Calculated properties

1. Mo1 S1 Se1 [P-3m1, no. 164], 2D form, 2 ML: rSCAN electron affinity 4.74 eV
2. Hg4 S5 Zn1 [R3m, no. 160], (11-20) facet, d_slab = 8.3 Å: HSE06+D4 ionization energy 6.29 eV
3. CsAgBr2 [P21/m], S substituting for Br (4-fold site), 1 in 16: PBEsol lattice constant a 4.579 Å, lattice constant b 5.731 Å, lattice constant c 10.07 Å, mean distance from the doped site to its 4 nearest neighbours 2.462 Å, change in volume per atom -1.232 %
4. Ca1 Cd1 F4 [C2/m, no. 12]: PBEsol lattice constant a 12.68 Å, lattice constant b 3.822 Å, lattice constant c 6.634 Å, density 4.795 g/cm³, mean distance to the nearest neighbour 2.340 Å, β of the conventional cell 100.1 °
5. Ge2 Si3 [C2/m, no. 12], (001) facet, 5.3 Å film with H-terminated surfaces: LDA ionization energy 5.33 eV
6. Co3 Ni1 Si4 [R3, no. 146], neutral Ni vacancy defect, 32-atom supercell: RPBE density of states within about 0.4 eV of the Fermi level 0.363 states/eV per atom
7. Co1 Si1, film, in (001) orientation,, ca. 9 Å thick, outermost cobalt exchanged for ruthenium: PBE work function 4.27 eV
8. Li2 O1 [Fm-3m, no. 225], (111) facet, d_slab = 7.9 Å: PBEsol surface energy 0.61 J/m2
9. Hf1 N4 Nb1 Zr2 [P-6m2, no. 187], C at the N position (next to 3 Nb and 3 Zr), substituted fraction x = 1/16: PBEsol substitution energy 1.63 eV
10. C3 Ge3 Si2 [P3m1, no. 156], neutral Ge vacancy defect (site 2 of 3), 32-atom host supercell, chemical potentials taken from the elemental phases: PBE formation energy -2.04 eV
11. zinc-blende CdSe [F-43m, no. 216], (110) facet, d_slab = 12.9 Å: TPSS ionization energy 5.70 eV; vs observed: CdSe (phase not stated): ionisation energy = 6.62 eV (single crystal, (110) face, 1x1 surface)
12. Ge5 Si2 Sn1 [P3m1, no. 156], neutral Ge vacancy defect (site 2 of 5), 32-atom host supercell, chemical potentials taken from the elemental phases: PBE formation energy 2.31 eV
13. C [Fd-3m, no. 227], (111) facet, 8.2 Å film with H-terminated surfaces: LDA ionization energy 3.92 eV
14. Ga4Al2SbPAs4 [C2]: GFN1-xTB (tight binding) volume 23.7 Å³/atom
15. Ge [Ia-3, no. 206]: BLYP density of states within about 0.2 eV of the Fermi level 0.189 states/eV per atom
16. Al1 Ga1 In1 N3 [Imm2, no. 44], Si at the In position, substituted fraction x = 1/5: LAK calculated widest gap near the Fermi level 2.315 eV, calculated gap between filled and empty levels 0.000 eV
17. Al1 In2 N6 Sc3 [C2/m, no. 12]: mBJ mean electron effective mass 0.61 m_e
18. Si5C4Ge [Cm], neutral C vacancy (site 2 of 2), 30-atom cell: PBE density of states within about 0.4 eV of the Fermi level 0.105 states/eV per atom
19. S1 Se1 W1 [R3m, no. 160], 2D form, 2 ML: LDA calculated band gap 1.00 eV; vs observed: S1 Se1 W1 (R3m): optical gap = 1.84 eV (film, 1 layer, photoluminescence band centre)
20. PbFCl-type BaHCl, (100) facet, d_slab = 4.3 Å: PBE electron affinity 1.47 eV
21. B1 LiCl: r²SCAN+D3(BJ)-ATM volume 16.3 Å³/atom; vs observed: volume = 17.00 Å³/atom (diffraction)
22. C1 N3 Zr4 [C2/m, no. 12], (010) facet, d_slab = 8.1 Å: PBEsol surface energy 3.07 J/m2
23. Al3 Ga2 In1 N6 [P3m1, no. 156], neutral Al vacancy defect (site 2 of 3), 36-atom supercell: PBE (remark: doubtful: the moment doesn't fit the electron count, so bands are partly filled on this k-mesh) net spin moment of the cell 2.75 μB, largest spin moment on one atom 0.449 μB
24. Cd1 Mg2 S1 Se2 [Cmc21, no. 36], As at the Se position, doped with 25% arsenic: r²SCAN+rVV10 net spin moment of the cell 1 μB, largest spin moment on one atom 0.329 μB